Computed values

At the r2SCAN meta-GGA level, ScRuP (space group P$\bar{6}$2m, no. 189) (remark: doubtful: it includes the strain energy of another functional's geometry) shows a formation energy from the elements of -1.28 eV per atom. According to optB88-vdW, CaFe$_{2}$Si$_{4}$O$_{12}$ (space group C2, no. 5) (remark: not the ground state) has a total magnetic moment per atom of 0.53 μB/atom. In experiments on GeO2 (P3221), the C44 is 38.6 GPa (single crystal, Brillouin scattering). At the rigid-ion Morse (force field) level, alpha-quartz GeO$_{2}$ (space group P3$_{2}$21, no. 154) shows an elastic tensor component C$_{44}$ of 19.76 GPa. According to optB86b-vdW, FeNbTe$_{2}$Se$_{2}$ (space group P$\bar{6}$m2, no. 187) has a total magnetic moment per atom of 0.25 μB/atom. Experiment gives WS2 (P63/mmc) a band gap of 1.4 eV (bulk, indirect). At the HSE06 hybrid DFT level, 2H-WS2 (space group P63/mmc) shows a computed energy band gap of 1.54 eV. Measurements on unstrained Si (4-layer polytype, P63/mmc) find a highest zone-centre phonon of 516 cm⁻¹ (powder, Raman at room temperature). At the SCC-DFTB (tight binding) level, lonsdaleite Si (uniaxial strain ∥ [1$\bar{1}$00]: -0.5%) (remark: without LO-TO splitting) shows a top zone-centre optical mode of 509 1/cm. Experiment gives LuH2 (Fm-3m) a Debye temperature of 361 K. At the DFT (PBE) level, fluorite-type LuH$_{2}$ (space group Fm$\bar{3}$m, no. 225) shows an elastic tensor component C$_{44}$ of 77.62 GPa, an isotropic Poisson ratio (VRH) of 0.223, a v$_{L}$ (polycrystal) of 4.344 km s⁻¹, a shear sound speed (polycrystalline) of 2.593 km s⁻¹ and a θ$_{D}$^el of 389.9 K. Experiment gives Ti (P63/mmc) a volume of 17.66 Å³/atom (diffraction). At the DFT (PBEsol) level, fcc Ti shows a cell volume per atom of 16.7 Å³ per atom. According to Stillinger-Weber (force field), wurtzite ZnS (space group P63mc) (-1.2% biaxial strain in the (0001) plane) has a total energy per atom referenced to zero strain of 2.054 meV per atom and a direction-averaged in-plane stress σ$_{ip}$ (positive for tension) of -1.514 GPa. According to DFT (PBE), Ba$_{2}$LaNbO$_{6}$ (space group Fm$\bar{3}$m, no. 225) has a compression modulus of 123 GPa. According to rev-vdW-DF2, B$_{2}$NAs (space group C2/m, no. 12) (lattice parameters set to B$_{2}$NP values) (remark: doubtful: the cells may differ in a second way, such as a distortion that only some of them made, so their differences needn't come from the stated change) has an electronic DOS in a window of about ±0.2 eV centered on the Fermi energy of 0.297 states/eV per atom. At the DFT (PBEsol) level, ordered Hf$_{0.6}$Zr$_{0.4}$N (space group R$\bar{3}$m, no. 166) ((0001) in-plane biaxial strain of -1.5%) shows an electronic DOS in a window of about ±0.2 eV centered on the Fermi energy of 0.309 states/eV per atom, a total energy per atom referenced to zero strain of 8.301 meV per atom and a direction-averaged in-plane stress σ$_{ip}$ (positive for tension) of -7.575 GPa.